Simulation summary

RbScI3 (P6_3/mmc); r2SCAN+rVV10; atomic volume 38.8 A^3/atom
Mg3SiS4Br2 (P2_1); DFT-r2SCAN; atomic volume 21.7 A^3/atom
Sr2Lu6O11 (Fdd2); DFT-HSE06; atomic volume 13.9 A^3/atom
MnPO4 (Pnma); r2SCAN+U+rVV10; atomic volume 11.2 A^3/atom
KMn4AsSe3 (Amm2); r2SCAN+rVV10; atomic volume 26.3 A^3/atom
Ta2MoReSe2 (P4mm); DFT-PBE; atomic volume 19.1 A^3/atom
molybdenum mononitride (P6_3mc), no spin; DFT-r2SCAN; atomic volume 10.8 A^3/atom
LiHg2TiF6 (P-1); r2SCAN+U; atomic volume 18.0 A^3/atom
KYMgCl6 (P312); r2SCANh; atomic volume 29.8 A^3/atom
BaAcScHfO6 (P21); DFT-r2SCAN; atomic volume 14.2 A^3/atom
CsRb2As (Fm-3m); r2SCAN+rVV10; atomic volume 37.7 A^3/atom
CaNi2RuB2 (P6/mmm); DFT-r2SCAN; atomic volume 11.6 A^3/atom
VN (P63/mmc); DFT-PBE; atomic volume 8.7 A^3/atom; vs experiment: VN (Fm-3m): volume 8.79 Å³/atom (diffraction)
silicon disulfide (F222); r2SCANh; atomic volume 26.2 A^3/atom; vs experiment: SiS2 (I-42d): volume 21.34 Å³/atom (diffraction)
TiZn2 (P6/mmm); DFT-r2SCAN; atomic volume 14.9 A^3/atom; vs experiment: TiZn2 (P63/mmc): volume 15.19 Å³/atom (diffraction)
Ni2CuSb (Fm-3m); DFT-r2SCAN; atomic volume 13.0 A^3/atom
Cu2Ni3SnS6 (P1); DFT-r2SCAN; atomic volume 18.3 A^3/atom
Ba3O(CO4) (C2/m); DFT-r2SCAN; atomic volume 15.7 A^3/atom
sodium fluoroborate (Cmcm); DFT-PBE; atomic volume 13.9 A^3/atom; vs experiment: volume 12.11 Å³/atom (diffraction)
MgMo2O7 (R-3m); DFT-r2SCAN; atomic volume 20.9 A^3/atom; vs experiment: MgMo2O7 (P21/c): volume 15.68 Å³/atom (diffraction)
double perovskite barium lutetium tantalate; DFT-r2SCAN; atomic volume 14.7 A^3/atom
NaLaTc2O6 (R-3); r2SCAN+rVV10; atomic volume 11.9 A^3/atom
LuFeH3 (Cmcm); DFT-PBE; atomic volume 8.7 A^3/atom
CrS (P42/mmc); r2SCAN+rVV10; atomic volume 19.9 A^3/atom; vs experiment: CrS (P63/mmc): volume 14.81 Å³/atom (diffraction)
LiSc(SO4)2 (P42/m); DFT-r2SCAN; atomic volume 14.1 A^3/atom
aragonite-type europium(II) carbonate; DFT-r2SCAN; atomic volume 12.8 A^3/atom
NaAg2SrTe4 (P4mm), no spin; r2SCAN+rVV10; atomic volume 27.8 A^3/atom
BAsO3 (R3); DFT-r2SCAN; atomic volume 19.4 A^3/atom
(H3O)2KAl3F12 (R-3m); r2SCAN+rVV10; atomic volume 12.6 A^3/atom
Na2LiAgF6 (Fm-3m); DFT-r2SCAN; atomic volume 12.6 A^3/atom
Na5CrCl8 (Cmmm); r2SCAN+U+rVV10; atomic volume 23.6 A^3/atom
molybdenum dioxide (Pbcn); r2SCAN+U; atomic volume 11.5 A^3/atom; vs experiment: MoO2 (P21/c): volume 10.83 Å³/atom (diffraction)